Simulation summary

Compound & Symmetry & System & Method & Remark & Result & measured \\
\hline
Ti4Mg3 & P6/mmm & - & LDA & - & volume 18 Å³ per atom & - \\
YInCu & #107 & - & PET-OMAD-S (machine-learned potential) & - & shear modulus (Hill average) 34.50 GPa; Young's modulus (Hill average) 88.77 GPa; elastic constant C11 95.80 GPa; elastic constant C12 50.43 GPa; elastic constant C13 53.94 GPa; elastic constant C33 119.8 GPa & - \\
Li$_2$MgTiSe$_4$ & #10 & - & PBEsol & - & energy of formation -1.2 eV per atom & - \\
Sr$_2$IrZnC & #123 & - & LDA & - & volume 21 Å³ per atom & - \\
VCrIr$_3$Co$_3$ & #187 & - & LAK & doubtful: the cells may be in different spin or electronic states, so their differences needn't come from the stated change & density of states within about 0.2 eV of the Fermi level 0.790 states/eV per atom; spin polarisation near the Fermi level -8.04 %; largest spin moment on one atom 2.690 μB & - \\
RbH2I & Pmmn & on the lattice of CsH2I & PBEsol0 & - & computed smallest direct gap 5.974 eV & - \\
Ca$_2$ZnWO$_6$ & #87 & - & r2SCAN & - & energy of formation -2.7 eV per atom & - \\
Al5N4P & I-4m2 & - & PET-OMat-S (machine-learned potential) & - & energy of formation -1.1 eV per atom & - \\
Co$_4$Ti$_3$Ni & #229 & - & r2SCAN & - & volume 12 Å³ per atom & - \\
W$_2$Ti$_2$Si$_3$Ge & #6 & - & r2SCAN & - & lattice constant a 5.171 Å; lattice constant b 2.981 Å; lattice constant c 7.821 Å; density 8.544 g/cm³; mean distance to the nearest neighbour 2.567 Å; β of the conventional cell 90.01 ° & - \\
Sr$_2$Fe$_2$OS$_2$H$_2$ & #139 & - & r2SCAN & - & net moment 0.9 μB per atom & - \\
YTlSSe & #187 & uniaxial ε_[0001] = -3.6%, ε$_⊥$ = 0 & WC & - & energy relative to the unstrained cell 10.04 meV/atom; uniaxial stress, positive in tension -3.427 GPa & - \\
Ni$_3$PdAg & #15 & - & r2SCAN & - & lattice constant a 4.513 Å; lattice constant b 13.38 Å; lattice constant c 4.526 Å; density 10.02 g/cm³; mean distance to the nearest neighbour 2.542 Å; β of the conventional cell 108.8 ° & - \\
In2Ga2N3Sb & R3m & - & HSE06 & - & volume 17 Å³ per atom & - \\
c-Zr$_3$N$_4$ & - & +2% biaxial strain parallel to (001), zero out-of-plane strain & Hartree-Fock & - & energy relative to the unstrained cell 5.209 meV/atom; mean in-plane stress, positive in tension 2.494 GPa & - \\
TiNb$_2$Mo & #225 & - & r2SCAN & without LO-TO splitting & top optical phonon 235 cm⁻¹ & - \\
Sc$_2$CoPd & #123 & - & MACE-MPA-0 (machine-learned potential) & - & elastic constant C44 45.82 GPa; Poisson's ratio (Hill average) 0.315; longitudinal speed of sound in a polycrystal 5.246 km/s; transverse speed of sound in a polycrystal 2.725 km/s; elastic Debye temperature 356.3 K & - \\
Hf$_3$Ru$_2$Ni & #123 & - & optB88-vdW & - & density of states within about 0.2 eV of the Fermi level 0.699 states/eV per atom & - \\
HfGeN$_2$O & #107 & - & PBEsol & - & energy of formation -1.2 eV per atom & - \\
InNbO$_4$ & #63 & - & HSE06 & - & volume 15 Å³ per atom & InNbO4 (P2/c): volume = 11.96 Å³/atom (diffraction) \\
Lu$_2$Ga & #139 & - & AM05 & - & density of states within about 0.2 eV of the Fermi level 0.716 states/eV per atom; mean Fermi velocity 3.319 10⁵ m/s & - \\
LiTiNO & P-6m2 & - & rMS-RPBEl & - & hole mass (harmonic mean over directions) 1.172 m_e & - \\
CuTi$_2$As$_3$ & #115 & fixed CuHf$_2$As$_3$ cell & r2SCAN & - & density of states within about 0.2 eV of the Fermi level 0.535 states/eV per atom & - \\
Li$_2$MgZnAs$_2$ & #115 & (1+1) SL & GW (G₀W₀@HSE06) & - & computed band gap 2.0 eV & - \\